Task: estimate the r2SCAN meta-GGA result for a neutral Al-on-Ni antisite (AlNi) (site 2 of 4) in tetragonal Ni9Al2Ge (No. 123) (48-atom cell).
Answer: average outward movement of the atoms coordinating the defect site 0.028 Å and maximum host-atom displacement Δr_max 0.131 Å

Task: estimate the r2SCAN+rVV10 result for the (110) face of cubic RuFeIrSi (No. 216) (8.3 Å film).
Answer: electron work function 4.99 eV

Task: estimate the HSE06 hybrid DFT result for Zr substituting for Hf in Hf2V3Fe (R-3m) (1 in 8).
Answer: mean density of states in a window of roughly ±0.4 eV centred on EF 0.724 states/eV per atom

Q: What does DFT (PBEsol) give for orthorhombic LiCu6Al (No. 38)?
A: The atomic volume is 11.8 Å^3/atom.

Task: estimate the MACE-MPA-0 (machine-learned potential) result for tetragonal Co4Pt5Ni4 (No. 87).
Answer: lowest zone-center optical phonon frequency (negative if imaginary) 79.69 cm-1

Q: What does r2SCAN meta-GGA give for tetragonal Ni8Cu (No. 139)?
A: The mean density of states in a window of roughly ±0.4 eV centred on EF is 1.190 states/eV per atom, the spin polarization near EF is -74.88 % and the largest atomic spin magnetic moment is 0.719 μ_B.

Task: estimate the r2SCAN meta-GGA result for delafossite AgAlO2 (No. 166).
Answer: atomic volume 11.0 Å^3/atom
Experimentally, AgAlO2 (P63/mmc) has a volume of 11.09 Å³/atom (diffraction).

Task: estimate the HISS result for a neutral H interstitial defect (H(i)) in tetragonal TiMo5Pt2 (No. 115) (32-atom cell).
Answer: mean density of states in a window of roughly ±0.4 eV centred on EF 0.711 states/eV per atom

Q: What does HSE06+D3(BJ) give for orthorhombic ordered SnSe1.5Te0.5 (No. 31)?
A: The atomic volume is 25.9 Å^3/atom.

Q: What does HSE06 hybrid DFT give for a neutral Al vacancy (next to 6 Al, 2 Mo, 2 Nb and 2 Ti) in TiNbMoAl5 (P4/mmm) (32-atom cell, from the pure elements) (remark: doubtful: it includes the strain energy of another functional's geometry)?
A: The E_f is 2.20 eV.

Task: estimate the HISS result for the (010) face of monoclinic InBiS2 (No. 12) (5.6 Å film) (remark: doubtful: this k-mesh is coarse for a metal).
Answer: conduction band minimum below the vacuum level 4.33 eV

Task: estimate the DD-PBE0 result for a neutral Li interstitial defect (Li(i)) in rhombohedral ordered Cs0.5Na0.5PbBr3 (No. 146) (30-atom cell).
Answer: computed E_LUMO − E_HOMO 2.196 eV, total spin moment ms of the cell 1 μ_B and largest atomic spin magnetic moment 0.412 μ_B

Task: estimate the r2SCAN meta-GGA result for a thin (001)-oriented layer of HfAg (about 13 Å thick, with Ti for the outermost Hf).
Answer: mean density of states in a window of roughly ±0.2 eV centred on EF 0.493 states/eV per atom, spin polarization near EF -10.11 % and largest atomic spin magnetic moment 1.119 μ_B

Task: estimate the DFT (PBEsol) result for the (100) face of orthorhombic WVO4 (No. 31) (5.6 Å film).
Answer: mean density of states in a window of roughly ±0.2 eV centred on EF 0.418 states/eV per atom, spin polarization near EF 37.88 % and largest atomic spin magnetic moment 1.263 μ_B

Q: What does r2SCAN meta-GGA give for a Sb-on-Te substitution (SbTe) in tetragonal Ba2AuTe2F2 (No. 115) (1 in 8)?
A: The mean density of states in a window of roughly ±0.4 eV centred on EF is 0.403 states/eV per atom.

Task: estimate the r2SCAN meta-GGA result for a Co-on-Au substitution (CoAu) in A15 Ta3Au (No. 223) (1 in 8).
Answer: substitution energy E_sub 0.05 eV

Task: estimate the DFT (PBEsol) result for cubic La6AlCrO2 (No. 225) (remark: doubtful: two programs disagree under PBEsol).
Answer: atomic volume 24.5 Å^3/atom

Task: estimate the HSE06 hybrid DFT result for a Ga-on-Al substitution (GaAl) (next to 3 Al and 5 Au) in orthorhombic Sr2Au5Al5 (No. 47) (1 in 10).
Answer: substitution energy E_sub 0.19 eV

Task: estimate the r2SCAN meta-GGA result for In substituting for Al in MgAl2Se4 (P-42m) (1 in 8).
Answer: substitution energy E_sub 0.78 eV

Task: estimate the r2SCAN meta-GGA result for the (100) face of tetragonal GaSb (No. 119) (10.9 Å film).
Answer: mean NN distance 2.883 Å, height difference between the highest and lowest nuclei in the film 9.546 Å and shortest interatomic distance 2.881 Å

Task: estimate the r2SCANh result for a neutral In interstitial (In(i)) in trigonal InYAl2N4 (No. 156) (under +3% of biaxial strain in the (0001) plane (on the ordered crystal's own axes), 32-atom cell).
Answer: computed max. energy gap near EF 0.449 eV and computed E_LUMO − E_HOMO 0.000 eV

Task: estimate the HSE06 hybrid DFT result for orthorhombic Y4Ni3PdAs4 (No. 25).
Answer: computed band-gap energy 0.00 eV

Q: What does r2SCAN meta-GGA give for tetragonal Sr4Nb3O10 (No. 139)?
A: The lattice parameter a is 4.038 Å and the lattice parameter c is 28.68 Å.

Q: What does r2SCAN+rVV10+SOC give for a Bi-on-Te substitution (BiTe) (next to 2 Cd and 2 Zn) in tetragonal ordered Cd0.25Zn0.75Te (No. 115) (1 in 16) (remark: doubtful)?
A: The substitution energy E_sub is 1.80 eV.